Compound, Space group, Case, Functional, Remark, Mean atomic volume [Å^3/atom], experiment
Ho2Y3Fe5Al, Cmcm, -, DFT-PBE, -, 19.8, -
SiGe2N4, "R3m, No. 160", -, DFT-PBE, -, 9.7, -
Mn5FeAs4, "Cmc2_1, No. 36", -, DFT-PBE, -, 14.4, -
CuMnSb, "I-4m2, No. 119", +1% uniaxial deformation along [110], SevenNet-0 (machine-learned potential), doubtful, 19.0, -
CdSnO2, P4mm, -, r²SCAN+rVV10, -, 16.6, -
ordered In0.75Al0.25Sb, "Pmm2, No. 25", -1.5% biaxial strain parallel to (100), SevenNet-0 (machine-learned potential), -, 34.4, -
chalcopyrite ZnGeAs2, I-42d, +4.5% biaxial strain in the (001) plane, SevenNet-l3i5 (machine-learned potential), -, 24.3, unstrained ZnGeAs2 (I-42d): volume = 22.40 Å³/atom (diffraction)
CuNbO3, "R-3, No. 148", -, DFT-PBE, -, 11.8, CuNbO3 (C2/m): volume = 13.54 Å³/atom (diffraction)
LiTaO3, "Cmcm, No. 63", -, DFT-PBEsol, -, 14.0, LiTaO3 (R3c): volume = 10.56 Å³/atom (diffraction)
AuLi5Cl6, R3, -1.2% uniaxial strain along [0001], DFT-PBE, -, 21.8, -
Rb2CuNiF6, Fm-3m, -, PBE+U, -, 14.2, -
TiMoCSn, "Pmm2, No. 25", -, DFT-PBEsol, -, 17.3, -
BaPbZr2O6, P4/mmm, -, MACE-MPA-0 (machine-learned potential), -, 15.2, -
SnGe2Si3N8, C2/m, +2.4% uniaxial strain along [100], DFT-PBEsol, -, 9.8, -
RhPt3O8, "P2/m, No. 10", -, MACE-MPA-0 (machine-learned potential), -, 11.1, -
ordered Hf0.5Zr0.5O2, "I4_1/a, No. 88", -, DFT-PBE, -, 11.4, -